Calculated properties

| compound | space group | case | lab value | method | remark | result |
|---|---|---|---|---|---|---|
| CrS | P6_3/mmc | +2.4% biaxial (0001) strain at constant perpendicular cell length | unstrained CrS (monoclinic, C2/c): ordered moment = 3.4 μB (for Cr, neutron diffraction) | GGA-PBEsol | - | near-Fermi-level density of states (DOS, window half-width ≈ 0.2 eV) 0.748 states/eV per atom; average Fermi velocity 2.913 10⁵ m/s; maximum spin magnetic moment on a single atom 2.494 μ_B; magnetocrystalline anisotropy energy (positive for an easy axis) -0.026 meV atom⁻¹; K_u -0.299 MJ/m³; μ_orb of the most magnetic element -0.018 μ_B |
| Rb3K2LiAs2 | R-3m | - | - | HSE | - | calculated band gap 1.10 eV |
| CaYSe2 | R-3m | biaxially strained by +4.5% in the (0001) plane | - | WC | - | R(589 nm) 10.27 %; n(589 nm) 1.747; imaginary refractive index (589 nm) 0.491; n(193 nm) 1.848; imaginary refractive index (193 nm) 2.099 |
| PtRhNiAl3 | P4mm | - | - | SCAN+rVV10 | doubtful: it includes the strain energy of another functional's geometry | ΔE relative to the I4/mmm configuration 16.39 meV atom⁻¹ |
| W4ReMo3Sn4 | Amm2 | biaxially strained by -1.5% in the (100) plane | - | GGA-PBEsol | - | near-Fermi-level density of states (DOS, window half-width ≈ 0.4 eV) 0.424 states/eV per atom; E(ε) − E(0) 9.306 meV atom⁻¹; mean in-plane stress (negative in compression) -5.687 GPa |
| Ta2W3Mo2 | R-3m | biaxially strained by +1% in the (0001) plane | - | HSE12s | - | calculated band gap 0.00 eV |
| Sr2IrO4 | P4/mmm | biaxially strained by -2% in the (100) plane | unstrained Sr2IrO4 (I41/acd): volume = 13.89 Å³/atom (diffraction) | r²SCAN | - | average volume per atom 15.9 Å^3/atom |
| FeCo4Ni8 | C2/m | pressure: 6 GPa | - | GGA-PBEsol | - | near-Fermi-level density of states (DOS, window half-width ≈ 0.4 eV) 1.121 states/eV per atom; spin polarisation near the Fermi level -59.90 %; maximum spin magnetic moment on a single atom 2.602 μ_B |
| Bi2GeO5 | Cmc2_1 | biaxially strained by -1.5% in the (001) plane | - | r²SCAN | - | E(ε) − E(0) 4.506 meV atom⁻¹; mean in-plane stress (negative in compression) -2.996 GPa |
| LaTaN2O | P4mm | - | - | BEEF-vdW | - | c33 141.3 GPa; c44 7.80 GPa; Poisson's ratio (Voigt–Reuss–Hill average) 0.381 |
| hexagonal Ni3In | - | pressure: 4 GPa | Ni3In (P63/mmc) at ambient pressure: band gap = 0 eV (a metal, no gap) | HSE | - | calculated band gap 0.00 eV |
| Y2Cu2S | P-6m2 | - | - | HSE | - | calculated band gap 0.00 eV |
| Pb2SnZnSe4 | Pm | - | - | r2SCANh | - | photon energy at which the absorption coefficient reaches 10 μm⁻¹ 2.507 eV; R(589 nm) 29.44 %; n(589 nm) 3.372; imaginary refractive index (589 nm) 0.015; n(193 nm) 1.369; imaginary refractive index (193 nm) 2.005 |
| Hg4SnTe4Se | Cm | - | - | LDA | doubtful: it includes the strain energy of another functional's geometry | formation energy per atom -0.11 eV per atom |
| MgPd6Ga | P4/mmm | - | - | HSE | - | calculated band gap 0.00 eV |
| Sb2S3 | - | 2D slab, uniaxial strain ε_xx = +0.8%, x ∥ shortest lattice vector | - | GGA-PBEsol | - | CBM depth below vacuum 4.33 eV |
| PbSnZnSe3 | I4mm | - | - | PBEsol+SOC | - | near-Fermi-level density of states (DOS, window half-width ≈ 0.2 eV) 0.156 states/eV per atom |
| CoAg3Au3In5 | P3m1 | - | - | r²SCAN | doubtful: the run may have ended in a false, metastable or unconverged electronic or spin state | near-Fermi-level density of states (DOS, window half-width ≈ 0.4 eV) 0.459 states/eV per atom; spin polarisation near the Fermi level -22.56 %; maximum spin magnetic moment on a single atom 2.141 μ_B |
| Sb4SSeTe4 | - | 2D slab, uniaxial strain ε_xx = -1%, x ∥ shortest lattice vector | - | r²SCAN | doubtful | ionization potential (IP) 5.02 eV |
| ZrSn2S4Se2 | Cm | +2.4% uniaxial strain along [010], other dimensions held | - | rev-vdW-DF2 | - | hole conductivity effective mass (directional harmonic mean) 0.669 m0; E(ε) − E(0) 4.659 meV atom⁻¹; uniaxial stress (tension positive) 2.585 GPa |
| Au5Sn4Bi | P3m1 | - | - | vdW-DF-C09 | doubtful: it includes the strain energy of another functional's geometry | formation energy per atom 0.04 eV per atom |
| Sn2Ti2S3Te5 | P3m1 | - | - | r2SCAN+rVV10 | - | near-Fermi-level density of states (DOS, window half-width ≈ 0.4 eV) 0.535 states/eV per atom |
| SrPdSn4 | Cmcm | - | - | r²SCAN | - | near-Fermi-level density of states (DOS, window half-width ≈ 0.4 eV) 0.433 states/eV per atom |
| SnGeSi4N8 | I-4 | - | - | BEEF-vdW | without LO-TO splitting | highest-frequency Γ mode without LO–TO splitting 934 cm⁻¹ |